{"formula": "C11b Cr2Al", "sg": "I4/mmm", "case": "ε_[100] = -2%, uniaxial", "xc": "DFT-PBEsol", "atomic volume [Å3/atom]": 12.1}
{"formula": "Ge2Te5", "sg": "C2/m", "xc": "WC", "remark": "doubtful: it relaxed to a cell whose proportions differ from the given one's by over 8%", "atomic volume [Å3/atom]": 29.7}
{"formula": "CeCuPO", "sg": "R-3m", "xc": "DFT-PBEsol", "atomic volume [Å3/atom]": 15.6}
{"formula": "ordered Ga0.5In0.5P0.5As0.5", "sg": "Pmm2", "xc": "MACE-MPA-0 (machine-learned potential)", "atomic volume [Å3/atom]": 25.1}
{"formula": "LaPtBiO", "sg": "P4/nmm", "xc": "MACE-MPA-0 (machine-learned potential)", "remark": "doubtful: it relaxed to a cell whose proportions differ from the given one's by over 8%", "atomic volume [Å3/atom]": 21.8}
{"formula": "H6VO3F3", "sg": "R3m", "case": "at 1.5 GPa", "xc": "DFT-PBEsol", "atomic volume [Å3/atom]": 8.7}
{"formula": "FeB4", "sg": "Pnnm", "xc": "OFR2", "atomic volume [Å3/atom]": 7.1, "experiment": "volume = 7.28 Å³/atom (diffraction)"}
{"formula": "SrPd3Au2", "sg": "P6/mmm", "xc": "DFT (r2SCAN)", "atomic volume [Å3/atom]": 19.7}
{"formula": "Ga4AlN2As3", "sg": "R3m", "xc": "DFT (r2SCAN)", "atomic volume [Å3/atom]": 17.7}
{"formula": "Ta3Ti2W3", "sg": "Immm", "xc": "DFT-PBEsol", "atomic volume [Å3/atom]": 16.5}
{"formula": "PbLaAgS2Se", "sg": "Cmcm", "xc": "DFT-PBEsol", "atomic volume [Å3/atom]": 24.9}
{"formula": "Ni6CuGe", "sg": "P-6m2", "case": "ε_[1-100] = +1%, uniaxial", "xc": "DFT-PBEsol", "atomic volume [Å3/atom]": 10.8}
{"formula": "VCo3B2", "sg": "P6/mmm", "xc": "HSE12s", "remark": "doubtful: it relaxed to a cell whose proportions differ from the given one's by over 8%", "atomic volume [Å3/atom]": 9.2}
{"formula": "ZrCo5", "sg": "F-43m", "case": "ε_[111] = -3.6%, uniaxial", "xc": "EAM (force field)", "atomic volume [Å3/atom]": 12.4}
{"formula": "Cd2Sn3S3Se2", "sg": "R-3m", "xc": "DFT-PBEsol", "atomic volume [Å3/atom]": 23.2}
{"formula": "ordered In0.2Ga0.8P0.4As0.6", "sg": "Imm2", "case": "ε_[010] = -2%, uniaxial", "xc": "GFN1-xTB (tight binding)", "atomic volume [Å3/atom]": 23.4}
{"formula": "ordered MgSn0.5Ge0.5P2", "sg": "I-4", "xc": "AM05", "atomic volume [Å3/atom]": 23.8}
{"formula": "Y2CN2O2", "sg": "P63/mmc", "xc": "DFT (r2SCAN)", "atomic volume [Å3/atom]": 13.9}
{"formula": "Mg3Ni2In2", "sg": "R-3m", "xc": "hybrid DFT (HSE06)", "atomic volume [Å3/atom]": 17.6}
{"formula": "PtAu5", "sg": "C2/m", "xc": "optPBE-vdW", "atomic volume [Å3/atom]": 17.8}
{"formula": "Ga2Al2AsSb3", "sg": "C2", "xc": "vdW-DF2", "atomic volume [Å3/atom]": 31.1}
{"formula": "ScV2Ga4", "sg": "I4/mmm", "xc": "DFT (r2SCAN)", "atomic volume [Å3/atom]": 15.3}
{"formula": "Ba4AsTe2I", "sg": "I4/mmm", "xc": "LAK", "atomic volume [Å3/atom]": 44.6}
{"formula": "germanium disulfide (GeS2)", "sg": "I-42d", "case": "(100) plane strained biaxially by +1%", "xc": "MACE-MPA-0 (machine-learned potential)", "atomic volume [Å3/atom]": 25.7, "experiment": "unstrained GeS2 (I-42d): volume = 22.88 Å³/atom (diffraction)"}
{"formula": "CsLaCdSe3", "sg": "Cmcm", "xc": "PET-MAD-S 1.6+D3(BJ) (machine-learned potential)", "atomic volume [Å3/atom]": 33.3}
{"formula": "Ga2AlPAs2", "sg": "Imm2", "xc": "SevenNet-0 (machine-learned potential)", "atomic volume [Å3/atom]": 22.7}
{"formula": "CrFe3", "sg": "P-6m2", "xc": "WC", "atomic volume [Å3/atom]": 10.3}
{"formula": "V3PbC", "sg": "Cmcm", "case": "under 8 GPa", "xc": "PET-OMat-S (machine-learned potential)", "atomic volume [Å3/atom]": 13.7}
{"formula": "Mg6SnO8", "sg": "Fm-3m", "case": "(001) plane strained biaxially by +1.5%", "xc": "hybrid DFT (HSE06)", "atomic volume [Å3/atom]": 10.5}
{"formula": "Ti4FeAu3", "sg": "P4/mmm", "case": "(110) plane strained biaxially by -1.5%", "xc": "EAM (force field)", "atomic volume [Å3/atom]": 16.8}
{"formula": "Ga2TeSe2", "sg": "P1", "xc": "DFT-PBEsol", "atomic volume [Å3/atom]": 26.6, "experiment": "Ga2TeSe2 (I41md): volume = 28.26 Å³/atom (diffraction)"}
{"formula": "BeHg3SeTe3", "sg": "Amm2", "xc": "hybrid DFT (HSE06)", "atomic volume [Å3/atom]": 30.2}